First-principles data

Q: What does DFT-r2SCAN give for LiLu(CN₂)₂ (space group C2/m) (remark: without LO-TO splitting)?
A: The ω_max(Γ) is 2097 cm^-1.

Task: estimate the DFT-PBEsol result for Dy₅ZrS₈ (space group Immm).
Answer: compression modulus 75 GPa

Task: estimate the DFT-r2SCAN result for BaGa₂Si₂O₈ (space group C2/c).
Answer: ε∞ 2.70, frequency of the lowest-lying optic mode at the zone centre 46 cm^-1 and highest zone-centre vibrational frequency including the LO shift 1100 cm^-1

Task: estimate the r2SCAN+rVV10 result for LaRhSi₂ (space group Cmcm).
Answer: mean atomic volume 19 A^3/atom

Q: What does r2SCAN+rVV10 give for chromium silicon telluride (CrSiTe₃) (space group R3̄)?
A: The CBM effective mass is 0.46 m₀.

Task: estimate the r2SCAN+D4 result for CuHgSBr (space group Pmma).
Answer: CBM effective mass 0.32 m₀

Q: What does DFT-r2SCAN give for HfMoSi (space group P-62m)?
A: The ΔHf is -0.7 eV per atom.

Q: What does r2SCAN+rVV10 give for cubic lead titanate?
A: The ΔHf is -2.6 eV per atom.
In experiments on PbTiO3 (P4mm), the formation enthalpy is -1191 kJ/mol (single crystal, 298 K, Knudsen effusion mass spectrometry with DSC heat capacities).

Q: What does DFT-r2SCAN give for RbSrSb (space group Pnma)?
A: The CBM effective mass is 0.30 m₀.

Q: What does rev-vdW-DF2 give for Lu₂OBrCl₅ (space group Cm)?
A: The net magnetic moment μ is 0.0 Bohr magnetons per atom.

Task: estimate the DFT-HSE06 result for Rb₂SnBi₂ (space group Ibam).
Answer: calculated Eg (direct) 0.93 eV

Task: estimate the DFT-HSE06 result for Zn₂In(BO₃)Cl₂ (space group R32).
Answer: calculated band gap 3.8 eV

Task: estimate the DFT-r2SCAN result for Yb₂ScTaO₆ (space group P2₁/c).
Answer: calculated band gap 0.4 eV

Q: What does r2SCAN+U give for Mn₂Ga₂O₇ (space group Fd3̄m)?
A: The ΔHf is -1.8 eV per atom.

Task: estimate the a calculation of effective masses (r2SCAN on HSE06's structure, without spin-orbit coupling) result for Cd2Si2SbAs3 (space group C2).
Answer: abs(Ev↑ − Ev↓) 0.00 eV and r2SCAN mean effective mass m* of the heavier carrier type 0.25 m₀

Task: estimate the r2SCAN+D4 result for AgH₃F₄ (space group R3̄).
Answer: mass per unit volume 3.99 g/cm^3